Simulation summary

Formula, Symmetry, Case, Method, Remark, Result, measured
elpasolite Cs2LiYCl6, Fm-3m, "+2% uniaxial strain along [110], other dimensions held", GGA-PBEsol, -, "energy relative to the unstrained cell 1.308 meV/atom; uniaxial stress, positive in tension 0.728 GPa", -
Co2NiSi6, Immm, -, GFN1-xTB (tight binding), -, volume 14.0 Å³/atom, -
HfSSe, "P3m1, #156", sheared by +4.5% between the [0001] and [11̄00] axes, rev-vdW-DF2, -, lowest optical phonon at the zone centre (negative if imaginary) 105.6 cm⁻¹, -
KLaTi₂O₆, "P4/mmm, #123", -, GGA-PBE, -, volume 12.2 Å³/atom, -
FeSi-type OsSi, P213, -1% biaxial strain in the (111) plane, GGA-PBE, -, volume 13.5 Å³/atom, unstrained OsSi (P213): volume = 13.22 Å³/atom (diffraction)
CdHgS₂, "P4̄m2, #115", -, GGA-PBEsol, -, elastic constant C44 24.75 GPa; Poisson's ratio (Hill average) 0.376; longitudinal speed of sound in a polycrystal 3.646 km/s; transverse speed of sound in a polycrystal 1.627 km/s; elastic Debye temperature 186.6 K, -
Al₂PSb, "R3m, #160", P = 4 GPa, SevenNet-l3i5+D3(BJ) (machine-learned potential), without LO-TO splitting, top optical phonon 435 cm-1, -
In₅P₄As, "Imm2, #44", -, GFN1-xTB (tight binding), without LO-TO splitting, top optical phonon 346 cm-1, -